Calculated properties

crystal; symmetry; system; functional; remark; ω_max(Γ) [1/cm]; expt.
LaSrO4; Cm, No. 8; (100)-plane biaxial strain: +1.5%; r2SCAN; without LO-TO splitting; 1023; -
powellite (calcium molybdate); -; (110)-plane biaxial strain: +0.5%; MACE-MPA-0 (machine-learned potential); without LO-TO splitting; 835; unstrained CaMoO4 (I41/a): highest zone-centre phonon = 877 cm⁻¹ (Raman spectroscopy)
KSnFI2; P21/m; -1.5% biaxial strain in the (001) plane; HSE06+D3(BJ); without LO-TO splitting; 406; -
W5ZrN6; P-3m1, No. 164; -; PET-OMAD-S (machine-learned potential); without LO-TO splitting; 564; -
WC-type ruthenium monoboride; -; (10-10)-plane biaxial strain: -1%; PET-OMAD-S (machine-learned potential); without LO-TO splitting; 592; -
In2BaO2; I4_1/amd, No. 141; in the BaAu2O2 lattice; MACE-MPA-0 (machine-learned potential); without LO-TO splitting; 471; -
RuMoVTa; P4mm, No. 99; (100)-plane biaxial strain: +0.5%; HSE06; without LO-TO splitting; 331; -
SnTiZn2O6; R3, No. 146; in the Zn2HfSnO6 lattice; SevenNet-0+D3(BJ) (machine-learned potential); without LO-TO splitting; 616; -
PdZnAgCu; P4mm; -; PBEsol; without LO-TO splitting; 213; -
CaBaTe2; R3m, No. 160; -; PBEsol; without LO-TO splitting; 195; -
Li2GeSe3; Imm2, No. 44; (001) biaxial strain, ε∥ = +2%, ε⊥ = 0; HSE06; without LO-TO splitting; 338; -
AlScN2; Pmm2, No. 25; -; PBEsol; without LO-TO splitting; 756; -
SnSi3O8; Pmmm, No. 47; -; r2SCAN; without LO-TO splitting; 973; -
Ag2SrS2; P-3m1, No. 164; -; PBEsol; without LO-TO splitting; 259; -
barium sulfate; I4_1/amd, No. 141; -; PET-OMat-S (machine-learned potential); without LO-TO splitting; 1045; BaSO4 (Pnma): highest zone-centre phonon = 1166 cm⁻¹ (295 K, Raman spectroscopy)
GaAlPt5; P4/mmm, No. 123; -; PET-OMat-S (machine-learned potential); without LO-TO splitting; 233; -
Pb2CdSn2S5; R-3m; +1.5% biaxial strain in the (0001) plane; PBEsol; without LO-TO splitting; 234; -
YSr2Ba; P4/mmm, No. 123; -; PBEsol; without LO-TO splitting; 118; -
ScGaN2; Cm; +2% uniaxial strain along [010], other dimensions held; PET-OMAD-S (machine-learned potential); without LO-TO splitting; 672; -
CoNi3Pd2; P2/m; -; SevenNet-l3i5 (machine-learned potential); without LO-TO splitting; 278; -
Sr4MgSe5; R-3m; -; r2SCAN; without LO-TO splitting; 259; -
LuZnAl; Imma; -; PET-OMAD-S (machine-learned potential); without LO-TO splitting; 368; -
MgSbO2F; P21/m; -; rVV10; without LO-TO splitting; 638; -
ZnCdMg2S4; R3m, No. 160; -; r2SCAN; without LO-TO splitting; 405; -
NiCuTa; P6_3/mmc, No. 194; -; PBEsol; without LO-TO splitting; 245; -
Ru3PdAl4; Pmmm; -; PBEsol; without LO-TO splitting; 356; -
PbSn4S2Se3; Imm2, No. 44; -; PBEsol; without LO-TO splitting; 192; -
Ni3SnN; Pm-3m; -1.5% biaxial strain in the (111) plane; r2SCAN; without LO-TO splitting; 519; -
AuRbI2; P6_3/mmc, No. 194; -; PET-OMAD-S (machine-learned potential); without LO-TO splitting; 213; -
TiMoCN; R3m, No. 160; under 7.5 GPa; HSE06; without LO-TO splitting; 725; -
GeBi2Te4; R-3m, No. 166; -1.5% strain along [0001], no Poisson relaxation; rVV10; without LO-TO splitting; 141; unstrained GeBi2Te4 (R-3m): highest zone-centre phonon = 159.8 cm⁻¹ (single crystal, 4 K, Raman scattering)
RhNb; P4/mmm, No. 123; (100)-plane biaxial strain: +0.8%; LDA; without LO-TO splitting; 227; -